Calculated properties

We ran GFN1-xTB (tight binding) on ZnPb3Se2Te2 [Cmmm] and found that its wavenumber of the lowest-lying optical phonon at the Brillouin zone centre (negative if imaginary) is -65.66 cm⁻¹. When Ti4Ir2Si3Ge [Amm2] is calculated with N12, the E_form is -1.04 eV/atom. When TlH2N [P21/m] (+1.5% (001) biaxial strain, out-of-plane dimension fixed) is calculated with r2SCAN-L (remark: doubtful: a control may not isolate what it is meant to, or may not be quite as described), the effective mass of electrons is 0.37 m_0. When C6H2Ga2Cl2O4 [P-1] (+1.6% [100] uniaxial strain) is calculated with rVV10, the atomic volume is 13.1 Å³/atom. We ran rVV10 on CdAt2 [R-3m] and found that its directionally averaged hole effective mass (harmonic mean) is 0.725 m_0, its Hill shear modulus is 8.24 GPa, its polycrystalline Young's modulus (Hill) is 21.80 GPa, its second-order elastic constant C11 is 38.56 GPa and its second-order elastic constant C12 is 16.90 GPa. We ran DFT (PBEsol) on Ni2AgCu5 [C2/m] (+1% uniaxial strain along [001]) and found that its magnetic moment per atom is 0.01 μB/atom. We ran optB86b-vdW on IrRu4Ag intermetallic [P3m1] (in the unit cell of IrCo4Ag) and found that its electronic density of states near the Fermi level (within about 0.2 eV) is 0.767 states/eV per atom. We ran DFT (r2SCAN) on ordered Al0.5In0.5Bi2Se4 [P2/m] (+2% [100] uniaxial strain) and found that its electronic density of states near the Fermi level (within about 0.4 eV) is 0.356 states/eV per atom, its strain energy is 1.169 meV/atom and its uniaxial tensile stress (negative in compression) is 0.620 GPa. When TaV2C2 [P63/mmc] is calculated with PET-OMat-S (machine-learned potential), the atomic volume is 11.7 Å³/atom. When NbTi6Mo intermetallic [P4/mmm] is calculated with DFT (r2SCAN), the atomic volume is 16.9 Å³/atom. When Ni3Ag2IrCu9 intermetallic [Cm] is calculated with HISS, the calculated band gap Eg is 0.00 eV. We ran HISS on Chevrel-phase Mo3Te4 and found that its calculated band gap Eg is 0.00 eV. Experimentally, Mo3Te4 (R-3) has a band gap of 0 eV (hR15, a metal, no gap). We ran DFT (PBEsol) on ZrTi5AlAs2 (zirconium titanium aluminum arsenide) [Amm2] and found that its atomic volume is 16.7 Å³/atom. When NbS2 (niobium sulfide) [R3m] is calculated with SevenNet-l3i5 (machine-learned potential) (remark: doubtful: it includes the strain energy of another functional's geometry), the E_form is -0.99 eV/atom. Experiment gives NbS2 (phase not stated) a formation enthalpy of -356 kJ/mol, or -1.23 eV/atom (298.15 K). When CdTe (cadmium telluride) [P42/mnm] is calculated with PET-OMat-S (machine-learned potential), the atomic volume is 38.3 Å³/atom. Experimentally, CdTe (F-43m) has a volume of 34.01 Å³/atom (diffraction). When BaAlBO3F2 [P63/m] (at p = 12 GPa) is calculated with AM05, the calculated direct band gap is 7.143 eV. Experiment gives BaAlBO3F2 (P-62c) at ambient pressure an optical gap of 7.52 eV (UV absorption edge). When La2Ni3MnGe4 (lanthanum nickel manganese germanide) [P-4m2] is calculated with DFT (r2SCAN), the E_form is -0.69 eV/atom. When ordered PbSr0.5Ca0.5Te2 [P2/m] is calculated with HSE12, the calculated band gap Eg is 2.27 eV. We ran hybrid DFT (HSE06) on LuNbSe4 [C2/c] and found that its calculated band gap Eg is 0.31 eV. We ran DFT (PBEsol) on Ta7Ir [Im-3m] and found that its atomic volume is 17.0 Å³/atom. When C14H14NiO16 [P-1] is calculated with DFT (r2SCAN), the effective mass of electrons is 2.46 m_0. We ran DFT (r2SCAN) on ordered TiW0.5Mo0.5Cr [C2/m] and found that its E_form is 0.07 eV/atom. We ran GLLB-SC on PbBiSbTe4 [P21/m] and found that its calculated direct band gap is 0.896 eV. When Ag3Cd2AsO6 [C2/m] is calculated with MACE-MPA-0 (machine-learned potential), the atomic volume is 14.9 Å³/atom.